Within r2SCAN+rVV10, KCaBr3 [Cmcm] is found to have a calculated bandgap of 5.0 eV.
Within HSE06, Cd2ScSbO6 [R3] is found to have a calculated bandgap of 3.3 eV.
Within r2SCAN+rVV10, Hf3Cl10 [Cm] is found to have a calculated bandgap of 0.2 eV.
Within HSE06, SrZnPF [P4/nmm] is found to have a calculated bandgap of 1.7 eV.
Within HSE06, RaGaSiH [P3m1] is found to have a calculated bandgap of 1.1 eV.
LaCuSn [P63/mmc] was studied in r²SCAN, where its calculated bandgap equals 0.0 eV.
Within HSE06, PdPtSe2 [Pmmm] is found to have a calculated bandgap of 0.1 eV.
CaBe2BN3 [Amm2] was studied in r2SCAN+rVV10, where its calculated bandgap equals 2.1 eV.
Within DD-r2SCANH with spin-orbit coupling, SrCa(TeO3)2 [P1] is found to have a calculated bandgap of 5.9 eV.
Within DD-r2SCANH, SmAl3(BO3)4 [R32] (remark: 4f levels left out) is found to have a calculated bandgap of 9.1 eV.
Within HSE06, LiTiTe2 [P-3m1] is found to have a calculated bandgap of 0.2 eV.
Within r²SCAN, RbB3O5 (rubidium triborate) [P212121] is found to have a calculated bandgap of 6.2 eV.
Within r2SCAN+rVV10, K3Cd2ZnSb3 [P-62m] is found to have a calculated bandgap of 0.4 eV.
BeCN2 [R3m] was studied in HSE06, where its calculated bandgap equals 2.7 eV.
Sb2Se2S [R-3m] was studied in r2SCAN+rVV10, where its calculated bandgap equals 0.1 eV. As measured, Sb2Se2S (alloy, Pnma) has a band gap of 1.25 eV (nanostructure, optical absorption).
Within r²SCAN, IrAl3 [Pm-3n] is found to have a calculated bandgap of 0.0 eV.
Within HSE06, Na2LuInO4 [C2/m] is found to have a calculated bandgap of 4.2 eV.
NaAuSc2O4 [P-3m1] was studied in r2SCAN+rVV10, where its calculated bandgap equals 2.4 eV.
Within HSE06, Zn2GeSiAs4 [P2221] is found to have a calculated bandgap of 1.5 eV.
Within HSE06, Bi(C2O4)F [C2/m] is found to have a calculated bandgap of 4.5 eV.
NbNBr2 [Imm2] was studied in HSE06, where its calculated bandgap equals 1.5 eV.
Within HSE06, As8O13 [R-3m] is found to have a calculated bandgap of 5.1 eV.
BaCaI4 [P2/c] was studied in HSE06, where its calculated bandgap equals 4.8 eV.
Within r²SCAN, ScZrP [Pnma] is found to have a calculated bandgap of 0.0 eV.
SbSeI (antimony selenide iodide) [Pnma] was studied in HSE06, where its calculated bandgap equals 1.9 eV. Experimentally, SbSeI (Pnma) has a band gap of 1.61 eV (SbSI type).
Rb2Zn10P3I13 [Cm] was studied in HSE06, where its calculated bandgap equals 3.2 eV.
HgGa2Te4 [P-42c] was studied in r²SCAN, where its calculated bandgap equals 1.0 eV.
SrMgC [Pnma] was studied in HSE06, where its calculated bandgap equals 0.7 eV.
NaLaO2 (sodium lanthanum oxide) [I41/amd] was studied in HSE06, where its calculated bandgap equals 4.6 eV.
TlPb2S2Br [C2/m] was studied in HSE06, where its calculated bandgap equals 1.8 eV.
Within HSE06, NaTlAl2Te4 [I422] is found to have a calculated bandgap of 2.5 eV.
CdZnSe2 [R3m] (start: r²SCAN) was studied in GW (G₀W₀@r2SCAN), where its calculated bandgap equals 2.0 eV. Measurements on CdZnSe2 (alloy, F-43m) find a band gap of 2.1 eV (experimental value quoted from Adachi's 2009 compilation).